First-principles data

Compound  Space group  Functional  Remark  Result  lab value
X2-Y2SiO5  C2/c  HSE06+D3  -  lattice constant a 14.318 Å; lattice constant b 6.670 Å; lattice constant c 10.318 Å; cell angle β 122.20 degrees  a = 14.406, b = 6.728, c = 10.421 Å (diffraction, on the paper's own axes)
CuCrO2  R-3m  r2SCAN0  -  isotropic shear modulus 63.5 GPa; isotropic Young's modulus 171 GPa; isotropic Poisson's ratio 0.346; elastic constant C11 273 GPa; elastic constant C12 85.4 GPa; elastic constant C13 130 GPa  C11 = 242 GPa (experimental value quoted from Aktas et al.)
CaV2O6  C2/m  optB88-vdW  -  energy of formation -2.8 eV per atom  formation enthalpy = -2329.3 kJ/mol (single crystal, 298 K)
RhAs3  Im-3  r2SCANh  -  volume 19 Å³ per atom  volume = 18.86 Å³/atom (diffraction)
YAB (YAl3(BO3)4)  R32  HSE06+D3  -  lattice constant a 9.237 Å; lattice constant c 7.170 Å  a = 9.285, c = 7.23 Å (huntite-type trigonal, 300 K, hexagonal setting, powder X-ray diffraction)
Cs2CrO4  Pnma  vdW-DF-cx  -  energy of formation -2.2 eV per atom  formation enthalpy = -2.116 eV/atom (298 K)
B1 MgS  -  PBE+D3  -  calculated least direct gap 3.94 eV  -
alpha-Na2IrO3  -  r2SCAN meta-GGA  in its own antiferromagnetic order  net moment 0.0 μB per atom  -
Gd2CuO4  I4/mmm  B3LYP  -  lattice constant a 3.923 Å; lattice constant c 12.015 Å  a = 3.89, c = 11.85 Å (tetragonal)
HgCr2S4  Fd-3m  optB86b-vdW  -  volume 19 Å³ per atom  -
In6S7  P21/m  AM05  -  lattice constant a 9.091 Å; lattice constant b 3.886 Å; lattice constant c 17.245 Å; cell angle β 101.90 degrees  a = 9.088 Å (on the paper's own axes)
rock-salt SrO  Fm-3m  HSE06+D3  -  isotropic shear modulus 64.2 GPa; isotropic Young's modulus 159 GPa; isotropic Poisson's ratio 0.239; elastic constant C11 205 GPa; elastic constant C12 50.1 GPa; elastic constant C13 50.1 GPa  shear modulus = 58.7 GPa (300 K, Hill average of single-crystal elastic constants), Young's modulus = 143 GPa (cubic, polycrystal, 293 K, isotropic average from single-crystal data), Poisson's ratio = 0.21 (cubic, polycrystal, 293 K), C11 = 160.1 GPa (cubic, single crystal, 300 K), C12 = 45 GPa